Simulation summary

We ran PBEsol on Ag₂GeO₂ in C2/c, No. 15 (remark: without LO-TO splitting) and found that its top zone-centre optical mode is 553 cm-1.

When cubic tungsten trioxide (uniaxially strained by -1.5% along [110]) is calculated with PET-OMAD-S (machine-learned potential) (remark: without LO-TO splitting), the top zone-centre optical mode is 604 cm-1.

We ran r2SCAN on MgCdSTe in P3m1, No. 156 (+3% isotropic strain within the (0001) plane) (remark: without LO-TO splitting) and found that its top zone-centre optical mode is 342 cm-1.

We ran PBEsol on wurtzite aluminum nitride in P6₃mc, No. 186 (uniaxially strained by -1% along [0001]) (remark: without LO-TO splitting) and found that its top zone-centre optical mode is 712 cm-1. As measured, AlN (F-43m) has a highest zone-centre phonon of 646 cm⁻¹ (film, infrared spectroscopic ellipsometry).

We ran rigid-ion Morse (force field) on SrCaTi₂O₆ in I-42m, No. 121 (remark: without LO-TO splitting) and found that its top zone-centre optical mode is 881 cm-1.

We ran MACE-MPA-0 (machine-learned potential) on Pb2ZrHfO6 in P4mm (remark: without LO-TO splitting) and found that its top zone-centre optical mode is 736 cm-1.

When GaBAsP in R3m (-0.75% uniaxial strain along [1-100]) is calculated with rev-vdW-DF2 (remark: without LO-TO splitting), the top zone-centre optical mode is 699 cm-1.

When beta-MoGe2 in I4/mmm (+0.5% biaxial strain in the (001) plane) is calculated with PBE (remark: without LO-TO splitting), the top zone-centre optical mode is 247 cm-1.

When KI in Fm-3m is calculated with PBEsol (remark: without LO-TO splitting), the top zone-centre optical mode is 99 cm-1. Measurements on KI (Fm-3m) find a highest zone-centre phonon of 101 cm⁻¹ (film, far-infrared transmission).

When RhPb in P6₃/mmc, No. 194 is calculated with PET-OMat-S (machine-learned potential) (remark: without LO-TO splitting), the top zone-centre optical mode is 162 cm-1.

When wurtzite silicon carbide (+1.5% isotropic strain within the (0001) plane) is calculated with non-SCC DFTB (tight binding) (remark: without LO-TO splitting), the top zone-centre optical mode is 755 cm-1. In experiments on unstrained SiC (3C (zinc blende), F-43m), the highest zone-centre phonon is 797.5 cm⁻¹ (292 K, FTIR reflectance).

When InScO3 in R3 is calculated with MACE-MPA-0 (machine-learned potential) (remark: without LO-TO splitting), the top zone-centre optical mode is 587 cm-1.

When InAlAsSb in P3m1, No. 156 is calculated with PBEsol (remark: without LO-TO splitting), the top zone-centre optical mode is 294 cm-1.

When Ti₂Ni₂Cu₂Al₉ in P3m1, No. 156 is calculated with EAM (force field) (remark: without LO-TO splitting), the top zone-centre optical mode is 306 cm-1.

When hcp ruthenium in P6₃/mmc, No. 194 (+0.5% isotropic strain within the (0001) plane) is calculated with optB88-vdW (remark: without LO-TO splitting), the top zone-centre optical mode is 253 cm-1.

When GeSi₂N₄ in Pm, No. 6 (at a pressure of 20 GPa) is calculated with PBE (remark: without LO-TO splitting), the top zone-centre optical mode is 1089 cm-1.

When Ti₂FePt₃ in R-3m, No. 166 is calculated with MACE-MPA-0 (machine-learned potential) (remark: without LO-TO splitting), the top zone-centre optical mode is 335 cm-1.

We ran PBEsol on titanium dioxide-II (uniaxially strained by +1% along [001]) (remark: without LO-TO splitting) and found that its top zone-centre optical mode is 804 cm-1. Experimentally, unstrained TiO2 (rutile, P42/mnm) has a highest zone-centre phonon of 24.78 THz (B2g mode, Raman scattering).

We ran PET-OMat-S (machine-learned potential) on Al₂PCl in R-3m, No. 166 (remark: without LO-TO splitting) and found that its top zone-centre optical mode is 289 cm-1.

When WMo in Cmme (-0.8% biaxial strain in the (001) plane) is calculated with PBEsol (remark: without LO-TO splitting), the top zone-centre optical mode is 256 cm-1.

We ran MACE-MPA-0 (machine-learned potential) on MgIr₂Al in Fm-3m, No. 225 (remark: without LO-TO splitting) and found that its top zone-centre optical mode is 336 cm-1.

When Ti₃NbO₈ in P-4m2, No. 115 is calculated with MACE-MPA-0 (machine-learned potential) (remark: without LO-TO splitting), the top zone-centre optical mode is 589 cm-1.

When PbIBr in P4/nmm is calculated with LDA (remark: without LO-TO splitting), the top zone-centre optical mode is 121 cm-1.

We ran MACE-MPA-0 (machine-learned potential) on ZrMoN₂ in P4/mmm, No. 123 (remark: without LO-TO splitting) and found that its top zone-centre optical mode is 419 cm-1.

We ran PBEsol on HfO2 in P42/nmc (+2% uniaxial strain along [001]) (remark: without LO-TO splitting) and found that its top zone-centre optical mode is 678 cm-1. Experimentally, unstrained HfO2 (P21/c) has a highest zone-centre phonon of 773 cm⁻¹ (Raman scattering).

When Pb₂ZrSnO₆ in Amm2, No. 38 is calculated with MACE-MPA-0+D3(BJ) (machine-learned potential) (remark: without LO-TO splitting), the top zone-centre optical mode is 731 cm-1.

When Ge2Si in I-4m2 (-1% biaxial strain in the (001) plane) is calculated with Tersoff (force field) (remark: without LO-TO splitting), the top zone-centre optical mode is 443 cm-1.

When Sn₂GeSi in R3m, No. 160 is calculated with PET-OMAD-S (machine-learned potential) (remark: without LO-TO splitting), the top zone-centre optical mode is 322 cm-1.

When KCdI₃ in Pm-3m, No. 221 (at a pressure of 2 GPa) is calculated with r2SCAN (remark: without LO-TO splitting), the top zone-centre optical mode is 146 cm-1.

We ran SevenNet-l3i5 (machine-learned potential) on Ag₄PdCoSn₂ in Pm, No. 6 (remark: without LO-TO splitting) and found that its top zone-centre optical mode is 165 cm-1.

When ZnSiSb₂ in P3m1, No. 156 is calculated with SevenNet-0 (machine-learned potential) (remark: without LO-TO splitting), the top zone-centre optical mode is 306 cm-1.

We ran LDA on rock-salt scandium antimonide (uniaxially strained by +2% along [001]) (remark: without LO-TO splitting) and found that its top zone-centre optical mode is 231 cm-1.